Computed values

| Crystal | Space group | Case | experiment | Functional | Remark | Cell volume per atom [Å³/atom] |
|---|---|---|---|---|---|---|
| BaSiN2 | Cmce, orthorhombic | - | volume = 15.09 Å³/atom (150 K, diffraction) | PBEsol | - | 14.9 |
| KBa2PO | P4/mmm | - | - | PBEsol | - | 27.2 |
| Ca2ThTe4 | Cmmm, orthorhombic | - | - | SevenNet-0 (machine-learned potential) | - | 37.4 |
| ScHfRuNi | F-43m, cubic | - | - | r²SCAN+rVV10 | - | 16.0 |
| Ba3NiO4 | R-3c | -2.4% uniaxial strain along [11-20] | - | rigid-ion Morse (force field) | - | 18.7 |
| Ta2Mo | Cmcm, orthorhombic | - | - | MACE-MPA-0 (machine-learned potential) | - | 17.2 |
| MnPdNi2 | C2/m, monoclinic | - | - | HSE06 | doubtful: it relaxed to a cell whose proportions differ from the given one's by over 8% | 13.4 |
| CuAg2C3N3S3 | Cm | +3.6% biaxial strain in the (001) plane | - | r2SCAN | - | 21.7 |
| GaB2Sb3 | Imm2, orthorhombic | - | - | MACE-MPA-0 (machine-learned potential) | - | 21.5 |
| VCrW | Fmm2, orthorhombic | - | - | r2SCAN | - | 13.4 |
| MgRh6Si4 | P-6m2, hexagonal | - | - | PET-MAD-S 1.6 (machine-learned potential) | - | 14.0 |
| Cd2SeS | P3m1, trigonal | 4 + 4 superlattice | - | PBEsol | - | 26.4 |
| Rb3K3Hg3Te2Se | Imm2 | at 4 GPa | - | r2SCAN | - | 30.9 |
| Li4Mg2Cd2Bi3Sb | Fmm2, orthorhombic | - | - | r2SCAN | - | 25.9 |
| HfZr2Rh6Ga3 | Immm | at 5 GPa | - | PBEsol | - | 14.8 |
| Cd2HgS3 | P3m1, trigonal | - | - | PBEsol | - | 24.9 |
| CrPb2 | I4/mmm | - | - | SevenNet-0 (machine-learned potential) | not the ground state | 26.3 |
| AlZrCN | R3m, rhombohedral | - | - | PBEsol | - | 10.8 |
| Cs2NaLuI6 | Fm-3m, cubic | - | - | r2SCAN | - | 45.1 |
| CsCP | R3m, rhombohedral | - | - | LDA | - | 35.9 |
| La3Sb2Te | P-3m1, trigonal | - | - | LDA | - | 32.5 |
| CsVTe2 | C2/c, monoclinic | - | - | HSE06 | - | 42.6 |
| NaAcPb2Se4 | I4/mmm, tetragonal | - | - | r²SCAN+SOC | - | 29.7 |
| ZrTi2Pt3GeSi2 | Cm | - | - | r2SCAN | - | 17.8 |
| cesium hexafluoroiodate(V) | R-3, rhombohedral | - | - | PBEsol | - | 19.6 |
| Na2PtI4Br2 | P-1, triclinic | - | - | rVV10 | - | 32.7 |
| CdInGaSe2Te2 | C2 | at 1 GPa | - | LDA | - | 28.1 |
| CdSb-type zinc monoarsenide | - | at 4 GPa | ZnAs (Pbca) at ambient pressure: volume = 19.49 Å³/atom (300 K, diffraction) | PBEsol | - | 18.1 |
| InBiO4 | Cmmm | - | - | LDA | - | 13.1 |
| La2CuZn | R3m | - | - | HSE06+D3(BJ) | doubtful: it relaxed to a cell whose proportions differ from the given one's by over 8% | 22.7 |
| NiAs-type niobium monosulfide | - | -2% uniaxial strain along [1-100] | unstrained NbS (P63/mmc): volume = 15.42 Å³/atom (diffraction) | mBEEF | - | 15.2 |
| BiSbAlS4Cl | Cm, monoclinic | - | - | LDA | - | 20.7 |